Simulation summary

AuCu8 [I4/mmm] | SevenNet-l3i5 (machine-learned potential) (remark: without LO-TO splitting) | highest phonon wavenumber at q = 0 (without LO–TO splitting) 233 1/cm
I$_6$K$_2$PbSr [Fm$\bar{3}$m, cubic], constrained to the K$_2$CaPbI$_6$ lattice | HSE06 (remark: doubtful) | electron effective mass m* 0.32 m0
Co$_4$Ga$_2$NiRh [R$\bar{3}$m, rhombohedral] | r2SCAN | theoretical band gap 0.0 eV
N$_5$Ta$_2$W$_3$ [Amm2, orthorhombic] | PBEsol | enthalpy of formation -0.7 eV atom⁻¹
S$_2$Se$_3$Te$_3$V$_4$ [Pm, monoclinic] | r2SCAN+rVV10 | mean distance d$_{avg}$ of the 6 nearest atoms from the V site 2.542 Å
Al$_2$LaPt$_4$ [I4/mmm, tetragonal] | LDA (remark: doubtful: it includes the strain energy of another functional's geometry) | enthalpy of formation -0.9 eV atom⁻¹
chalcopyrite CuAlS2 [I-42d], +2% biaxial strain in the (110) plane | PBEsol+D3(BJ) | theoretical band gap 1.5 eV [experiment: unstrained CuAlS2 (chalcopyrite, I-42d): band gap = 3.5 eV (298 K)]
AgLaSe [P4/nmm, tetragonal] | MS2 (remark: doubtful: it includes the strain energy of another functional's geometry) | enthalpy of formation -0.9 eV atom⁻¹
C$_6$Cl$_4$Os$_2$S$_6$ [C2/m, monoclinic], external pressure of 2 GPa | r2SCAN+rVV10+SOC | volume per atom 23 Å3/atom
AlCuMg$_2$S$_4$ [I$\bar{4}$2m, tetragonal], constrained to the Mg$_2$CuAlSe$_4$ lattice | DD-r2SCANH | theoretical band gap 3.3 eV
SrSbS4 [P-1] | HSE06 | theoretical E$_g$^dir 1.592 eV
plutonium(III) fluoride [P6$_3$/mmc, hexagonal] | PBEsol | enthalpy of formation -3.7 eV atom⁻¹ [experiment: PuF3 (P-3c1): formation enthalpy = -1569 kJ/mol, or -4.0654 eV/atom]
indium(II) telluride [Fm$\bar{3}$m, cubic] | rev-vdW-DF2 | volume per atom 30 Å3/atom [experiment: volume = 29.22 Å³/atom (diffraction)]
Cu$_4$PtU [F$\bar{4}$3m, cubic] | PBEsol | longitudinal wave speed c$_L$ in a polycrystal 4.562 km/s | isotropic aggregate V$_S$ 2.312 km/s | θ$_D$ from the mean sound velocity 321.2 K
Nb4ZnAlC2 [P-6m2] | optB88-vdW (remark: doubtful: it includes the strain energy of another functional's geometry) | enthalpy of formation -0.5 eV atom⁻¹
Tl6OSe2 [P-3m1] | MVS | hole effective mass m$_h$* harmonically averaged over directions 0.553 m0
Pt5PdTe12 [C2/m] | r2SCAN+D3(BJ) | enthalpy of formation -0.4 eV atom⁻¹
AlGaNi$_3$W [P4mm, tetragonal] | PET-OMat-S (machine-learned potential) (remark: without LO-TO splitting) | highest phonon wavenumber at q = 0 (without LO–TO splitting) 308 1/cm
Al$_2$GeIn$_2$MgS$_8$ [Cm, monoclinic] | PBEsol | enthalpy of formation -0.8 eV atom⁻¹
LaLi$_2$Ni [Cmcm, orthorhombic] | HSE06 (remark: doubtful: it includes the strain energy of another functional's geometry) | enthalpy of formation -0.1 eV atom⁻¹
CoNi4Fe3 [Cmm2] | PBEsol | theoretical band gap 0.0 eV
Ge$_2$S$_2$SeTe [Pm, monoclinic] | rev-vdW-DF2 | volume per atom 23 Å3/atom
AlCo$_3$Nb$_2$ [P4/mmm, tetragonal], (110) biaxial strain, ε = +1.5% | r2SCAN | near-Fermi-level density of states (DOS, window half-width ≈ 0.2 eV) 0.823 states/eV per atom | elastic strain energy 4.502 meV/atom | half-trace of the in-plane stress tensor (compression negative) 3.890 GPa
Ag$_4$La$_2$Mg$_4$Nd [Immm, orthorhombic] | SOGGA (remark: doubtful: it includes the strain energy of another functional's geometry) | enthalpy of formation -0.2 eV atom⁻¹